DFT results

In experiments on ZnO (P63mc), the volume is 11.80 Å³/atom (diffraction). Calculations on wurtzite ZnO in P63mc with LDA yield a V/N of 11.5 Å^3/atom.

Calculations on B1 Ga1 P2 in R3m (-1% uniaxial strain along [0001]) with HSE06@PBE yield a calculated band gap of 1.16 eV.

With HSE06, we obtain for Ga3NSb2 in I-4m2 a calculated band gap of 0.00 eV.

Experimentally, CuAlO2 (rhombohedral, R-3m) has a density of 5.104 g/cm³ (X-ray). With r2SCAN, we obtain for CuAlO2 in P3m1 a cell length a of 3.032 Å, a lattice constant c of 5.519 Å, a volumetric mass density of 4.630 g/cc, a mean NN distance of 1.818 Å and a smallest separation between any copper atom and another atom of 2.051 Å.

Calculations on Si11 Sn1 in P3m1 (-1.5% biaxial strain in the (0001) plane) with PBEsol yield a V/N of 20.5 Å^3/atom.

With GFN1-xTB (tight binding), we obtain for As1 Ga2 In2 P3 in R3m a V/N of 24.3 Å^3/atom.

With PBE, we obtain for Mg3Al2N4 in C2/c (-1.2% uniaxial strain along [100]) an electron effective mass m* of 0.26 m₀.

Calculations on Al3 As1 B2 P4 in R3m with PET-MAD-S 1.6 (machine-learned potential) yield a formation enthalpy of -0.28 eV per atom.